DFT results

Compound; Space group; System; Functional; Remark; Result; experiment
Mg2GdNi9; No. 166; V_Mg^{0} defect, cell size N_atoms = 36; DFT-PBEsol; -; "mean radial displacement of the defect's first coordination shell (positive outward) -0.014 angstrom; largest displacement of a host atom 0.164 angstrom"; -
Y6As3TeS2; No. 12; -; HISS; -; D(E) averaged from about 0.4 eV below to about 0.4 eV above EF 0.277 states/eV per atom; -
Ba2YO3F(100) surface; No. 129; 6.5 Å thick film; DFT-HSE06; -; surface formation energy 0.7 J/m²; -
CaMgCu(100) surface; No. 57; 5.7 Å thick film; HSEsol; -; workfunction 3.0 eV; -
eta-Fe5Si3; -; -; DFT-r2SCAN; -; "D(E) averaged from about 0.4 eV below to about 0.4 eV above EF 0.700 states/eV per atom; near-EF spin polarization -61.60 %; largest single-site spin moment (m_max) 2.326 Bohr magnetons"; ordered moment = 1.05 μB (Mn5Si3 type, for Fe, one of two inequivalent Fe sites)
Ca2TaPt3Si4; No. 115; V_Ta^{0} defect, cell size N_atoms = 40; DFT-r2SCAN; -; D(E) averaged from about 0.4 eV below to about 0.4 eV above EF 0.408 states/eV per atom; -
Co; No. 191; -; DFT-PBEsol; -; magnetic moment per atom 1.6 μB per atom; Co (P63/mmc): saturation moment per atom = 1.72 μB (extrapolated to 0 K)
Ba3In2Bi4; C2/m; (010) surface, 7.4 Å film; DFT-PBEsol; -; theoretical min. direct gap 0.303 eV; -
Ti2Mo5; No. 166; -; DFT-PBEsol; -; lowest zone-centre optic mode frequency (negative when imaginary) 155.6 cm^-1; -
antiperovskite PdCu3N; -; Pb_Pd defect, site fraction 1/8; BEEF-vdW; -; substitution energy E_sub 1.9 eV; -
MgAu7Al2; I4/mmm; (110) surface, 4.3 Å film; DFT-HSE06; doubtful: it includes the strain energy of another functional's geometry; surface formation energy 0.8 J/m²; -
Zr6RhSb2; P31m; neutral Rh interstitial, 27-atom cell; DFT-PBEsol; -; D(E) averaged from about 0.4 eV below to about 0.4 eV above EF 0.770 states/eV per atom; -
CrI3; No. 162; H_i^{0} defect, cell size N_atoms = 24; HSE06+D3(BJ); -; "theoretical largest eigenvalue gap in the neighborhood of the Fermi level 0.975 eV; theoretical gap between the highest occupied and lowest unoccupied levels 0.000 eV; net spin magnetic moment per cell 19 Bohr magnetons; largest single-site spin moment (m_max) 3.401 Bohr magnetons"; undoped CrI3 (C2/m): optical gap = 1.14 eV (single crystal, 300 K, transmittance and reflectance)
BiRu2AlO6; No. 146; -; DFT-HSE06; -; largest single-site spin moment (m_max) 1.412 Bohr magnetons; -
V4Co4Ni; I4/mmm; -; DFT-r2SCAN; -; "density ρ 8.121 g cm⁻³; ⟨dNN⟩ 2.432 angstrom; a-axis lattice constant 7.765 angstrom; unit-cell parameter c 3.379 angstrom; Co–neighbour distance averaged over the 12 closest atoms 2.503 angstrom; Ni–neighbour distance averaged over the 12 closest atoms 2.463 angstrom"; -
PtNiSi2; No. 11; -; DFT-r2SCAN; -; Debye temperature from elastic constants 418.5 K; -
Ca2Ir3Si; No. 166; H_i^{0} defect, supercell size: 24 atoms, reference: pure elements; TPSS; doubtful: it includes the strain energy of another functional's geometry; formation enthalpy 0.1 eV; -
half-Heusler TaCoSn; -; Ti_Ta defect, site fraction 1/8; DFT-r2SCAN; -; "a-axis lattice constant 5.921 angstrom; average bond length at the dopant site (4 nearest neighbors) 2.591 angstrom; volume change per atom -0.047 %"; -
TaNb2Mo5C8; Pm; -; PET-OMAD-S (machine-learned potential); -; heat of formation -0.3 eV per atom; -
WTiSiC3; P3m1; (11-20) surface, 9.5 Å film; mBEEF; -; D(E) averaged from about 0.2 eV below to about 0.2 eV above EF 0.300 states/eV per atom; -
Ti3Sn; -; (110) film, about 10 Å thick, with Si for the outermost Sn; DFT-r2SCAN; doubtful; magnetic moment per atom 0.3 μB per atom; -
Zr3PdCu2Al3; No. 189; Au_Cu defect, site fraction 1/12; DFT-HSE06; -; D(E) averaged from about 0.4 eV below to about 0.4 eV above EF 0.397 states/eV per atom; -
TiNbSi2As2; No. 99; Mn_Ti defect, site fraction 1/4; vdW-DF2; -; "D(E) averaged from about 0.4 eV below to about 0.4 eV above EF 0.339 states/eV per atom; near-EF spin polarization 8.56 %; net spin magnetic moment per cell 1.625 Bohr magnetons; largest single-site spin moment (m_max) 1.932 Bohr magnetons"; -
MgZn5S4Se2; P3m1; I substituting for Se (next to 3 Mg and 1 Zn), 1 in 6; DFT-HSE06; -; "theoretical largest eigenvalue gap in the neighborhood of the Fermi level 2.321 eV; theoretical gap between the highest occupied and lowest unoccupied levels 0.000 eV"; -
FeSb2; Pnnm; (010) surface, 16.1 Å film; DFT-r2SCAN; doubtful; D(E) averaged from about 0.2 eV below to about 0.2 eV above EF 0.346 states/eV per atom; -
IrN2; P21/c; Ag substituting for Ir, 1 in 16; DFT-HSE06; -; "theoretical largest eigenvalue gap in the neighborhood of the Fermi level 0.342 eV; theoretical gap between the highest occupied and lowest unoccupied levels 0.342 eV"; -
HfPt7; No. 139; -; DFT-PBEsol; -; "D(E) averaged from about 0.2 eV below to about 0.2 eV above EF 0.878 states/eV per atom; VRH shear modulus G 88.10 GPa; polycrystalline Young's modulus (Hill) 238.1 GPa; elastic stiffness coefficient c11 341.0 GPa; elastic stiffness coefficient c12 240.8 GPa; elastic stiffness coefficient c13 221.2 GPa"; -
La2Ir3AgGa4; No. 115; -; SCAN+rVV10; -; D(E) averaged from about 0.4 eV below to about 0.4 eV above EF 0.651 states/eV per atom; -
LaBi3In4O12; No. 6; -; DFT-PBEsol; -; heat of formation -1.7 eV per atom; -
fluorite-type PtSn2; No. 225; Sc_Sn defect, site fraction 1/16; rMS-RPBEl; doubtful: it includes the strain energy of another functional's geometry; substitution energy E_sub -1.7 eV; -
BaSrCrO4; P21/m; (110) surface, 8.0 Å film; DFT-HSE06; -; surface formation energy 0.6 J/m²; -
Mg3La2Pd2(100) surface; No. 12; 14.4 Å thick film; r2SCAN+SOC; -; workfunction 2.9 eV; -